First-principles data

* trigonal Ga3P2As [P3m1], +5.4% shear strain between [1-100] and [0001]: optB88-vdW theoretical direct band gap 1.057 eV
* AgBiCl4 [C2/m]: r2SCAN+D3(BJ) theoretical direct band gap 1.974 eV
* monoclinic Li6S2HCl [C2]: HSE06@PBE theoretical direct band gap 4.929 eV
* rhombohedral ZnSiO3 [R32], +3.6% uniaxial strain along [0001], other dimensions held: HSE06@PBE theoretical direct band gap 4.919 eV
* rhombohedral Y2O3 [R-3c], -0.8% biaxial strain in the (11-20) plane: PBE0@PBE theoretical direct band gap 6.945 eV [experimental value: unstrained Y2O3 (Ia-3): band gap 5.8 eV]
* monoclinic ordered Mg0.5Cd0.5SnO3 [Cm], -1% uniaxial strain along [100]: GGA-PBE theoretical direct band gap 1.274 eV
* monoclinic ZnAl2P2I2 [C2], +2% biaxial strain in the (001) plane, other dimensions held: HSE06@PBE theoretical direct band gap 2.215 eV
* CdSn3O4 [P4mm]: HSE06@PBE theoretical direct band gap 1.905 eV
* Na2SeO [P-6m2], at 5 GPa: HSE06@PBE theoretical direct band gap 1.254 eV
* Cs2SnBr3I3 [Fmm2], +1.5% biaxial strain in the (001) plane: PBE+D3(BJ) theoretical direct band gap 0.581 eV [experimental value: unstrained Cs2SnBr3I3 (cubic, Fm-3m): band gap 1.43 eV]
* Al2AsPO8 [P222], -2.4% biaxial strain in the (100) plane: PBE0@PBE theoretical direct band gap 6.405 eV
* rhombohedral ordered AlP0.5As0.5 [R3m], +1.2% biaxial strain in the (0001) plane: GGA-PBEsol theoretical direct band gap 1.999 eV
* cubic BN, +1.5% uniaxial strain along [111]: DFT-LDA theoretical direct band gap 8.406 eV [experimental value: BN (hexagonal (layered), P63/mmc): smallest direct gap 6.42 eV (film, 300 K, photocurrent excitation spectroscopy)]
* rhombohedral Al2O3 [R-3]: GGA-PBEsol theoretical direct band gap 5.840 eV [experimental value: Al2O3 (α, R-3c): band gap 8.8 eV (300 K)]
* orthorhombic perovskite BaTiO3, +3% biaxial strain in the (001) plane: GW (G0W0@PBE) theoretical direct band gap 3.834 eV [experimental value: unstrained BaTiO3 (tetragonal, P4mm): smallest direct gap 3.05 eV (single crystal, 298 K, from k^2 extrapolation, optical absorption edge)]
* gamma-P3N5 [Imm2], -1.2% biaxial strain in the (001) plane: PBE0@PBE theoretical direct band gap 5.483 eV
* ScGe2SbSe5 [P3m1]: r²SCAN theoretical direct band gap 0.758 eV
* ScGaSi2O7 [C2], at 15 GPa: GW (G0W0@PBE) theoretical direct band gap 7.278 eV
* cubic SrTiO3 [Pm-3m], +2.4% biaxial strain in the (001) plane: GW (G0W0@PBE) theoretical direct band gap 3.412 eV [experimental value: unstrained SrTiO3 (cubic perovskite, Pm-3m): smallest direct gap 3.77 eV (single crystal, 300 K, spectroscopic ellipsometry)]
* WSeTe, sheet, +1% uniaxial strain in its plane, at right angles to a shortest lattice vector: GGA-PBEsol theoretical direct band gap 1.405 eV
* Mg2SSe [P-4m2]: HSE theoretical direct band gap 3.744 eV
* 6H-SiC [P6_3mc], started as P63mc: GFN1-xTB (tight binding) theoretical direct band gap 2.961 eV [experimental value: SiC (3C, F-43m): smallest direct gap 6.0 eV (298 K)]
* W2SeTe3 [P3m1], +2.4% uniaxial strain along [11-20], other dimensions held: AM05 theoretical direct band gap 0.720 eV
* cubic NaBiTi2O6 [Fm-3m]: HSE03 theoretical direct band gap 2.789 eV [experimental value: Bi0.5Na0.5TiO3 (rhombohedral perovskite, R3c): band gap 3.3 eV]